DFT results

Q: What does SevenNet-0+D3(BJ) (machine-learned potential) give for H$_{12}$CuSnN$_{2}$O$_{6}$ [No. 2]?
A: The average volume per atom is 8 Å^3/atom.
Experiment gives it a volume of 7.88 Å³/atom (diffraction).

Q: What does rVV10 give for TaVSn$_{2}$S$_{6}$TeSe [No. 156] ((0001) in-plane biaxial strain of +0.8%)?
A: The average volume per atom is 23 Å^3/atom.

Q: What does DFT (LDA) give for Co$_{2}$NiSi$_{6}$ [No. 71]?
A: The average volume per atom is 12 Å^3/atom.

Q: What does PET-MAD-S 1.6 (machine-learned potential) give for Ca$_{2}$Y$_{2}$CSb$_{2}$ [No. 187]?
A: The average volume per atom is 29 Å^3/atom.

Task: estimate the PBE+D3(BJ) result for In$_{3}$GaSe$_{3}$S [No. 156] ((0001) in-plane biaxial strain of +1.5%).
Answer: average volume per atom 28 Å^3/atom

Task: estimate the DFT (PBEsol) result for ordered Hf$_{0.25}$Ti$_{0.75}$Si [No. 47] ((010) in-plane biaxial strain of +0.5%).
Answer: average volume per atom 15 Å^3/atom

Task: estimate the DFT (PBE) result for TiV2Ni3 [P-3].
Answer: average volume per atom 13 Å^3/atom

Q: What does DFT (r2SCAN) give for Pb$_{3}$SSe$_{2}$ [No. 12] ((001) in-plane biaxial strain of +2.4%)?
A: The average volume per atom is 29 Å^3/atom.

Task: estimate the PET-OMat-S (machine-learned potential) result for PtCuGe2 [Pnnm].
Answer: average volume per atom 17 Å^3/atom

Task: estimate the DFT (PBEsol) result for NiCu$_{2}$Al$_{3}$ [No. 42].
Answer: average volume per atom 14 Å^3/atom

Q: What does DFT (PBEsol) give for MnTe [Fm-3m] (no spin)?
A: The average volume per atom is 18 Å^3/atom.
Experiment gives MnTe (P63/mmc) a volume of 25.20 Å³/atom (diffraction).

Q: What does DFT (PBE) give for KTlF4 [I4/mcm]?
A: The average volume per atom is 17 Å^3/atom.

Task: estimate the MACE-MPA-0 (machine-learned potential) result for K2PbCuCl6 [Fm-3m] (at 1.5 GPa).
Answer: average volume per atom 27 Å^3/atom

Task: estimate the DFT (PBE) result for Li$_{5}$PS$_{4}$Cl$_{2}$ [No. 38].
Answer: average volume per atom 19 Å^3/atom

Task: estimate the DFT (PBEsol) result for CTiO$_{4}$ [No. 65].
Answer: average volume per atom 8 Å^3/atom

Q: What does DFT (LDA) give for hexagonal diamond Sn [P63/mmc]?
A: The average volume per atom is 34 Å^3/atom.
As measured, Sn (I41/amd) has a volume of 27.06 Å³/atom (298 K, diffraction).

Q: What does SevenNet-0 (machine-learned potential) give for TaNb$_{5}$As$_{2}$P$_{4}$ [No. 44] (+0.5% [001] uniaxial strain)?
A: The average volume per atom is 17 Å^3/atom.

Task: estimate the rigid-ion Morse (force field) result for BaSrTi$_{2}$O$_{6}$ [No. 8] (remark: doubtful).
Answer: average volume per atom 12 Å^3/atom

Q: What does EAM (force field) give for FePdPtNi [No. 47]?
A: The average volume per atom is 13 Å^3/atom.

Task: estimate the DFT (PBE) result for the indium gallium aluminum nitride InGaAl2N4 [Cm, monoclinic] (+3% [001] uniaxial strain).
Answer: average volume per atom 12 Å^3/atom

Q: What does DFT (r2SCAN) give for CsCl-type CoGa ((110) in-plane biaxial strain of +3%)?
A: The average volume per atom is 12 Å^3/atom.
As measured, unstrained CoGa (Pm-3m) has a volume of 11.98 Å³/atom (diffraction).

Task: estimate the Stillinger-Weber (force field) result for Zn2Hg2Se3Te [Pm] (-1.2% uniaxial strain along [100]).
Answer: average volume per atom 26 Å^3/atom

Task: estimate the DFT (r2SCAN) result for CdIn$_{4}$As$_{4}$S [No. 160].
Answer: average volume per atom 28 Å^3/atom

Q: What does DFT (PBEsol) give for CsRbTiCl$_{6}$ [No. 216]?
A: The average volume per atom is 28 Å^3/atom.